compound	symmetry	case	method	computed energy gap [eV]	measured
vacancy-ordered double perovskite Cs2TeBr6	-	-	SCAN	2.13	optical gap 1.9 eV (powder, absorption edge)
SiO2	P2_1	-	r2SCAN+D3(BJ)	6.32	SiO2 (amorphous, fused silica): band gap 9.0 eV (298 K)
Sc3InGa2N6	Cm	-	HSE06	2.45	-
ordered Zn0.5Cd0.5Te	P-4m2	-	MS2	1.04	-
In3P2Sb	Imm2	(1 0 0) facet, 8.6 Å thin film	RPBE+D3	1.22	-
CdZn2Se3	P6_3mc	(10-10) facet, 10.6 Å thin film	HSE06@PBE	2.25	-
ordered Cd0.5Hg0.5S	P3m1	(11-20) facet, 6.2 Å thin film	HSE06@PBE	2.54	-
anti-Ruddlesden–Popper Ca4As2O	I4/mmm	(100) surface, 11.2 Å film	HSE06	0.34	-
PTaO2Se2	Pm	-	PBEsol	1.57	-
SrGa2Al2	C2/m	(0 1 0) facet, 8.8 Å thin film	PBE	0.00	-
K2NaAlF6	Fm-3m	(1 1 0) facet, 5.7 Å thin film	HSE06@PBE	7.42	-
Cs2PtC2	P-3m1	(11-20) facet, 11.2 Å thin film	r2SCAN	1.18	-
ordered NiP0.5As0.5	C2/m	(0 1 0) facet, 5.2 Å thin film	r2SCAN	0.00	-
hexagonal Lu2O3	-	(0001) facet, 5.7 Å thin film	WC	3.34	bulk Lu2O3 (Ia-3): band gap 5.5 eV (optical edge)
ordered In0.5Ga0.5S0.5Se0.5	P3m1	freestanding sheet, layer number N = 1	r2SCAN+D3(BJ)	1.71	-
CoAl	R-3m	(10-10) facet, 3.9 Å thin film	PBEsol	0.00	bulk CoAl (Pm-3m): band gap 0 eV (metallic, no gap)
MgO	Fm-3m	(110) surface, 6.0 Å film	PBEsol+D3(BJ)	1.95	bulk MgO (magnesia, Fm-3m): band gap 7.8 eV
PbZnTe2	P6_3mc	-	HSE06	0.66	-
Mg3P2	P-3m1	(11-20) facet, 6.2 Å thin film	r2SCAN	1.11	bulk Mg3P2 (Ia-3): band gap 1.6 eV (approximate value)
zinc-blende SnC	F-43m	-	PBE	0.64	-
sinoite (Si2N2O)	-	-	HSE06@PBE	6.51	-
BiNbC2	R3m	freestanding sheet, layer number N = 1	HSE06@PBE	1.49	-
ordered MoGe0.5Si1.5	Amm2	(0 1 0) facet, 9.1 Å thin film	PBEsol	0.00	-
zinc-blende GaP	F-43m	-	HSE06	2.26	band gap 2.25 eV (zincblende, 300 K)